{"compound": "ordered HfS₁.₄Se₀.₆", "space_group": "No. 156", "method": "SevenNet-l3i5 (machine-learned potential)", "remark": "doubtful: it includes the strain energy of another functional's geometry", "formation energy [eV atom⁻¹]": -1.49}
{"compound": "Au1 In1 Mn3 O8", "space_group": "No. 8", "method": "GGA-PBEsol", "formation energy [eV atom⁻¹]": -1.43}
{"compound": "Bi2S2Te", "space_group": "I41md", "method": "GGA-PBE", "formation energy [eV atom⁻¹]": -0.10}
{"compound": "ZrTa2TiSi4", "space_group": "Pmm2", "method": "GGA-PBEsol", "remark": "doubtful", "formation energy [eV atom⁻¹]": -0.43}
{"compound": "Mo1 Nb1 S2 Se2", "space_group": "No. 156", "method": "PBE+D3(BJ)", "formation energy [eV atom⁻¹]": -0.91}
{"compound": "SnReSe2Te2", "space_group": "Pm", "method": "AM05", "remark": "doubtful: it includes the strain energy of another functional's geometry", "formation energy [eV atom⁻¹]": -0.04}
{"compound": "orthorhombic GeSe", "method": "MACE-MPA-0 (machine-learned potential)", "remark": "doubtful: it includes the strain energy of another functional's geometry", "formation energy [eV atom⁻¹]": -0.23, "observed": "formation enthalpy -0.261 eV/atom (298.15 K, fluorine combustion calorimetry)"}
{"compound": "Cr2 Si1", "space_group": "No. 164", "method": "GGA-PBEsol", "remark": "doubtful: it includes the strain energy of another functional's geometry", "formation energy [eV atom⁻¹]": -0.18}
{"compound": "KNbO3", "space_group": "P4mm", "method": "MS2", "formation energy [eV atom⁻¹]": -2.55, "observed": "KNbO3 (orthorhombic perovskite, Amm2): formation enthalpy -1336 kJ/mol (powder, 298 K, oxide melt solution calorimetry with thermochemical cycle)"}
{"compound": "Ag1 Co1 F6 V1", "space_group": "No. 35", "method": "PBE+U", "formation energy [eV atom⁻¹]": -2.46}
{"compound": "ordered In₁.₅Al₀.₅O₃", "space_group": "No. 146", "method": "GGA-PBEsol", "remark": "doubtful: it includes the strain energy of another functional's geometry", "formation energy [eV atom⁻¹]": -1.95}
{"compound": "LaYAl2O6", "space_group": "R32", "method": "LAK", "formation energy [eV atom⁻¹]": -3.63}
{"compound": "Ca1 Cl2", "space_group": "No. 225", "method": "PET-MAD-S 1.6 (machine-learned potential)", "formation energy [eV atom⁻¹]": -2.71, "observed": "Ca1 Cl2 (deformed rutile, Pnnm): formation enthalpy -796 kJ/mol (298 K)"}
{"compound": "I1 Na3 S1", "space_group": "No. 221", "system": "R32 starting configuration", "method": "GGA-PBE", "formation energy [eV atom⁻¹]": -1.16}
{"compound": "Al3 As1 P2", "space_group": "No. 156", "method": "GGA-PBE", "formation energy [eV atom⁻¹]": -0.57}
{"compound": "B8 Cr1 Mn1", "space_group": "No. 10", "method": "DFT-LDA", "remark": "doubtful: it includes the strain energy of another functional's geometry", "formation energy [eV atom⁻¹]": -0.34}